Calculated properties

ZnCd3SSe2Te (space group Cm, no. 8), +2% uniaxial deformation along [010]
functional: PET-OMat-S (machine-learned potential)
lowest optical phonon at the zone centre (negative if imaginary): 33.41 cm⁻¹

BaCa2O3 (space group Immm, no. 71)
functional: r²SCAN
lowest optical phonon at the zone centre (negative if imaginary): -99.90 cm⁻¹

La2YSnN (space group P4/mmm, no. 123)
functional: PET-OMAD-S (machine-learned potential)
lowest optical phonon at the zone centre (negative if imaginary): 39.13 cm⁻¹

fct CoPt, -1% uniaxial deformation along [001]
functional: MEAM (force field)
lowest optical phonon at the zone centre (negative if imaginary): 179.8 cm⁻¹

L12 TiPt3 (space group Pm-3m)
functional: HISS+SOC
lowest optical phonon at the zone centre (negative if imaginary): 108.4 cm⁻¹

corundum-type Ga2O3, -1.2% isotropic strain within the (10-10) plane
functional: r²SCAN
lowest optical phonon at the zone centre (negative if imaginary): 162.2 cm⁻¹
mean electronic relative permittivity: 3.974
long-wavelength refractive index (mean over directions): 1.994
experiment: Ga2O3 (R-3c): refractive index 2.01 (film, 269 nm, at 633 nm, spectroscopic ellipsometry); unstrained Ga2O3 (α, corundum, R-3c): electronic permittivity 3.69

Zr2MoC (space group P-6m2, no. 187)
functional: SevenNet-0 (machine-learned potential)
lowest optical phonon at the zone centre (negative if imaginary): 29.81 cm⁻¹

Lu2IClBr4 (space group P1, no. 1)
functional: HSE06+D3(BJ)
lowest optical phonon at the zone centre (negative if imaginary): 41.84 cm⁻¹

RuGa2 (space group Fddd, no. 70)
functional: PBEsol
lowest optical phonon at the zone centre (negative if imaginary): 76.63 cm⁻¹

Hf2Au3 (space group P4/nmm, no. 129), lattice fixed to that of Ti2Au3
functional: r²SCAN
lowest optical phonon at the zone centre (negative if imaginary): 52.45 cm⁻¹

Re3Si4 (space group I4/mmm, no. 139), under 4 GPa pressure
functional: PBEsol
lowest optical phonon at the zone centre (negative if imaginary): 74.07 cm⁻¹

GaBP2 (space group R3m, no. 160), +3% isotropic strain within the (0001) plane
functional: PBEsol
lowest optical phonon at the zone centre (negative if imaginary): 125.6 cm⁻¹
mean lattice thermal conductivity at 300 K: 30.83 W/(m K)
lattice thermal conductivity across the c axis at 300 K: 29.58 W/(m K)
lattice thermal conductivity along the c axis at 300 K: 33.32 W/(m K)
mean lattice thermal conductivity at 300 K with a single isotope of each element: 32.65 W/(m K)